Calculations on NbHfNa3Si3O12 in Cc, monoclinic with DFT (r2SCAN) yield a mean atomic volume of 13.0 Å³ per atom.

With hybrid DFT (HSE06), we obtain for Cu2HgGeTeS3 in Cm a mean atomic volume of 22.2 Å³ per atom.

With DFT (r2SCAN), we obtain for In3CoZr5 in P63/mcm, hexagonal a mean atomic volume of 21.4 Å³ per atom.

With DFT (r2SCAN), we obtain for Ag2Pt in P-3m1, trigonal a mean atomic volume of 16.3 Å³ per atom.

Calculations on L10 PdFe in P4/mmm, tetragonal with DFT (r2SCAN) yield a mean atomic volume of 13.7 Å³ per atom.

With DFT (r2SCAN), we obtain for GaNb2Ta in Cmmm, orthorhombic a mean atomic volume of 17.4 Å³ per atom.

With HSE06+D3, we obtain for LiInO2 in I41/amd a mean atomic volume of 10.4 Å³ per atom.

With r²SCAN+rVV10, we obtain for HfCr2 in Fd-3m a mean atomic volume of 14.5 Å³ per atom.

With DFT (r2SCAN), we obtain for Pb3CoLa5 in P63/mcm, hexagonal a mean atomic volume of 32.2 Å³ per atom.

With r²SCAN+rVV10, we obtain for BiClF2 in P21/m, monoclinic a mean atomic volume of 17.0 Å³ per atom.

With DFT-LDA, we obtain for Ga2Rb3As2 in Immm, orthorhombic a mean atomic volume of 30.0 Å³ per atom.

Calculations on BiSnGa in I4mm, tetragonal with DFT (r2SCAN) yield a mean atomic volume of 27.0 Å³ per atom.

Calculations on TaMgB4 in P6/mmm, hexagonal with DFT (r2SCAN) yield a mean atomic volume of 9.3 Å³ per atom.

Calculations on Ag2SiO3 in P212121, orthorhombic with hybrid DFT (HSE06) yield a mean atomic volume of 13.7 Å³ per atom. As measured, Ag2SiO3 (P212121) has a volume of 13.35 Å³/atom (diffraction).

Calculations on C14 HfAl2 in P63/mmc with r²SCAN+rVV10 yield a mean atomic volume of 17.0 Å³ per atom.

Calculations on orthorhombic NiYO3 perovskite with DFT (r2SCAN) yield a mean atomic volume of 10.5 Å³ per atom.

With r²SCAN+rVV10, we obtain for brownmillerite-type Al2Ca2O5 a mean atomic volume of 11.2 Å³ per atom.

With DFT (r2SCAN), we obtain for MgPr2Ge3 in Pnma, orthorhombic a mean atomic volume of 24.4 Å³ per atom.

Calculations on Al3TmC3 in P63/mmc, hexagonal with hybrid DFT (HSE06) yield a mean atomic volume of 12.2 Å³ per atom.

With r²SCAN+U, we obtain for Cu3Na5HAs4O16 in P-1, triclinic a mean atomic volume of 12.3 Å³ per atom.

Calculations on pilsenite (Bi4Te3) in R-3m, rhombohedral with DFT (PBEsol) yield a mean atomic volume of 33.5 Å³ per atom. When it is measured, the volume is 34.22 Å³/atom (diffraction).

With DFT (r2SCAN), we obtain for Pt5B2 in C2/c, monoclinic a mean atomic volume of 13.4 Å³ per atom.

Calculations on Be2BaSi2O7 in Pmn21, orthorhombic with DFT (r2SCAN) yield a mean atomic volume of 11.2 Å³ per atom. Experiment gives it a volume of 11.17 Å³/atom (diffraction).

With DFT (r2SCAN), we obtain for IrMoHf2 in Fm-3m, cubic a mean atomic volume of 17.4 Å³ per atom.